Computed values

- As1 O1 Ta1 [C2/m]: GGA-PBE average DOS within approximately ±0.4 eV of the Fermi level 0.282 states/eV per atom
- Al1 O6 Sc1 Y2 [P4/mmm]: MACE-MPA-0 (machine-learned potential) formation enthalpy -3.23 eV atom⁻¹
- Al2 Cl2 Cu2 P1 Sb1 [C2], biaxially strained by +0.8% in the (100) plane: GGA-PBE strain energy E$_s$ 0.747 meV atom⁻¹, mean in-plane normal stress in the tension-positive convention 0.631 GPa
- Ge2 S3 Se5 Sn2, atomically thin sheet, strained +1.2% along both in-plane axes: LDA (remark: doubtful) IP 6.32 eV
- As1 Ga1 In3 P1 Sb2 [Pmm2], -2% axial strain in the [001] direction: PBE+D3 strain energy E$_s$ 1.738 meV atom⁻¹, uniaxial stress σ (positive in tension) -0.879 GPa
- 1T-SnSe$_2$ [P-3m1]: revPBE+D3(BJ) (remark: without LO-TO splitting) highest phonon wavenumber at q = 0 (without LO–TO splitting) 242 1/cm
- O5 Ta2 [Cmmm], biaxially strained by +2% in the (100) plane: PET-OMAD-S (machine-learned potential) mean atomic volume 14.1 A^3/atom; vs experiment: unstrained O5 Ta2 (Pmmm): volume 12.73 Å³/atom (diffraction)
- InAl2GaAs3Sb [P1], P1 order with 58% unlike pairs: PET-MAD-S 1.6 (machine-learned potential) bulk modulus B$_0$ 59 GPa
- Nb1 P2 Ta1 [Imm2], +2.25% strain along [010], no Poisson relaxation: HSEsol (remark: doubtful: the step to a band edge, which was taken from another method's bands, may not hold here) theoretical bandgap energy 0.00 eV
- isoferroplatinum (Pt$_3$Fe): r²SCAN (remark: not the ground state) mean atomic volume 14.7 A^3/atom; vs experiment: volume 14.42 Å³/atom (diffraction)
- Lu3ZrSe4 [Pm-3m], on the lattice of Lu3ZrS4: r²SCAN (remark: doubtful) average DOS within approximately ±0.2 eV of the Fermi level 0.513 states/eV per atom
- Mo1 Se1 Te1, atomically thin sheet, uniaxially strained in-plane by +1.5%, normal to a shortest lattice vector, remaining dimensions unchanged: GGA-PBE strain energy E$_s$ 2.065 meV atom⁻¹, uniaxial stress as force per unit width (positive for tension) 1.362 N/m